Ca-Y-Rh compound Ca2Y2Rh3 [R-3m, rhombohedral] by r2SCAN => cell volume per atom 23 Å^3/atom
LaAgTe2 (lanthanum silver telluride) [P2/m, monoclinic] by r2SCAN+rVV10 => cell volume per atom 33 Å^3/atom
T′-phase praseodymium cuprate by r2SCAN+U => cell volume per atom 14 Å^3/atom; vs experimental value: volume = 13.69 Å³/atom (diffraction)
Y3IrGe3 (yttrium iridium germanide) [C2/m, monoclinic] by r2SCAN => cell volume per atom 21 Å^3/atom
half-Heusler MnCoSb [F-43m] by r2SCAN => cell volume per atom 17 Å^3/atom
RbHgO3C3N3 [Pnma, orthorhombic] by r2SCAN => cell volume per atom 18 Å^3/atom
Hf-Zr-Ag compound HfZrAg3 [P4/nmm, tetragonal] by r2SCAN => cell volume per atom 19 Å^3/atom
CuScTe2 [C2/m] by r2SCAN+rVV10 => cell volume per atom 25 Å^3/atom
CaV2F12 (calcium vanadium fluoride) [P-1, triclinic] by r2SCAN+rVV10 => cell volume per atom 13 Å^3/atom
Rb3Pr2PmS6 (rubidium praseodymium promethium sulfide) [C2/m, monoclinic] by r2SCAN+rVV10 => cell volume per atom 29 Å^3/atom
WNaKO2F4 [P4/nmm, tetragonal] by r2SCAN => cell volume per atom 16 Å^3/atom
Ba-Ir-In-Sn compound BaIr4In2Sn4 [I-42m, tetragonal] by r2SCAN => cell volume per atom 22 Å^3/atom
C6H10NO5P [P-1, triclinic] by r2SCAN+rVV10 => cell volume per atom 9 Å^3/atom; vs experimental value: volume = 9.30 Å³/atom (293 K, diffraction)
Ca-Ni-Zn compound CaNi3Zn2 [P6/mmm, hexagonal] by r2SCAN => cell volume per atom 15 Å^3/atom
Sr2P3 (strontium phosphide) [P2_1/c, monoclinic] by r2SCAN+rVV10 => cell volume per atom 25 Å^3/atom
SrPtCuAs2 (strontium platinum copper arsenide) [P4/nmm, tetragonal] by r2SCAN => cell volume per atom 20 Å^3/atom
Ca2GaGe (calcium gallium germanide) [Amm2, orthorhombic] by r2SCAN => cell volume per atom 25 Å^3/atom
Sr2PaN3 [Fddd] by r2SCAN => cell volume per atom 17 Å^3/atom
Cs4NdPm3Se8 (cesium neodymium promethium selenide) [R-3m, rhombohedral] by r2SCAN+rVV10 => cell volume per atom 34 Å^3/atom
BaCu2In5 [Immm] by r2SCAN => cell volume per atom 24 Å^3/atom
double perovskite barium lutetium tantalate by r2SCAN => cell volume per atom 15 Å^3/atom
Ba-Au-In compound Ba2AuIn7 [P-4m2, tetragonal] by r2SCAN => cell volume per atom 29 Å^3/atom
Mg-In compound Mg17In12 [I-43m, cubic] by r2SCAN => cell volume per atom 23 Å^3/atom
silver telluride [Pmmn, orthorhombic] by r2SCAN => cell volume per atom 24 Å^3/atom; vs experimental value: Ag2Te (P21/c): volume = 22.61 Å³/atom (diffraction)
AgNbF6 (silver niobium fluoride) [C2/m, monoclinic] by r2SCAN => cell volume per atom 16 Å^3/atom
Zr3AuAl3Ge2 [P-62m] by r2SCAN => cell volume per atom 18 Å^3/atom
K4U3TiS8 [R-3m] by r2SCAN+rVV10 => cell volume per atom 25 Å^3/atom
Li2ZrI6 (lithium zirconium iodide) [R-3, rhombohedral] by r2SCAN+rVV10 => cell volume per atom 34 Å^3/atom
Ca-Mg-Au compound Ca4MgAu [C2/c, monoclinic] by r2SCAN => cell volume per atom 34 Å^3/atom
SnAs3 (tin arsenide) [Pmm2, orthorhombic] by r2SCAN => cell volume per atom 23 Å^3/atom
LaYC (lanthanum yttrium carbide) [Pmmn, orthorhombic] by r2SCAN+rVV10 => cell volume per atom 25 Å^3/atom
Fe6CoRh [P4/mmm] by r2SCAN => cell volume per atom 12 Å^3/atom